First-principles data

Task: estimate the DFT (PBEsol) result for B2 RhAl in Pm-3m.
Answer: volume 13 Å³ per atom

Task: estimate the DFT (PBEsol) result for ordered In0.5Al0.5Sb in No. 115 (on the lattice of GaAlSb2).
Answer: electron effective mass 0.26 electron masses

Task: estimate the r2SCAN meta-GGA result for Rb3VO8 in I-42m (remark: doubtful).
Answer: hole mass (harmonic mean over directions) 4.538 m_e

Task: estimate the DFT (PBEsol) result for MgO in Fm-3m.
Answer: density 3.588 g/cm³, mean distance to the nearest neighbour 2.105 Å, lattice constant a 4.210 Å and mean distance from the Mg site to its 6 nearest neighbours 2.105 Å
In experiments on it, the density is 3.581 g/cm³ and a = 4.212 Å (fcc, 298 K).

Q: What does DFT (PBEsol) give for ordered Ge0.5Si0.5C in No. 115?
A: The shear modulus (Hill average) is 167.7 GPa, the Young's modulus (Hill average) is 394.6 GPa, the elastic constant C11 is 461.5 GPa, the elastic constant C12 is 26.17 GPa and the elastic constant C13 is 126.7 GPa.

Task: estimate the r2SCAN meta-GGA result for ordered Ge0.25Si0.75 in No. 156 (-1.5% uniaxial strain along [0001], other dimensions held).
Answer: mean distance to the nearest neighbour 2.354 Å, shortest distance from Ge to its first shell of neighbours 2.374 Å and longest distance from Ge to its first shell of neighbours 2.389 Å

Q: What does DFT-LDA give for K4ZnAs2 in No. 166 (remark: doubtful)?
A: The hole mass (harmonic mean over directions) is 2.143 m_e.

Q: What does DFT (PBEsol) give for Cs2Sb2Al2O7 in No. 164?
A: The density is 4.457 g/cm³, the mean distance to the nearest neighbour is 2.000 Å, the lattice constant a is 5.724 Å, the lattice constant c is 8.867 Å and the mean distance from the Cs site to its 9 nearest neighbours is 3.186 Å.

Task: estimate the r2SCAN meta-GGA result for titanium trialuminide in No. 139 (on the lattice of VAl3).
Answer: resistivity times mean free path, ρλ (in the basal plane) 13.30 10⁻¹⁶ Ω m² and resistivity times mean free path, ρλ (along c) 14.06 10⁻¹⁶ Ω m²

Task: estimate the DFT (PBE) result for WTiC2 in No. 115 (on the lattice of WSiC2).
Answer: density of states within about 0.2 eV of the Fermi level 0.420 states/eV per atom and mean Fermi velocity 5.130 10⁵ m/s

Task: estimate the DFT (PBEsol) result for CaAuBi in F-43m.
Answer: lattice constant a 6.850 Å, density 9.216 g/cm³ and mean distance to the nearest neighbour 2.966 Å
When it is measured, a = 6.851 Å (diffraction).

Task: estimate the DFT-LDA result for D022 VAl3 in I4/mmm (at 12 GPa) (remark: doubtful).
Answer: density of states within about 0.2 eV of the Fermi level 0.177 states/eV per atom